DFT results

ZrCo6Ge6 in P6/mmm was studied in PET-OMAD-S (machine-learned potential), where its volume per atom equals 12.7 Å^3/atom. Experiment gives it a volume of 13.32 Å³/atom (diffraction).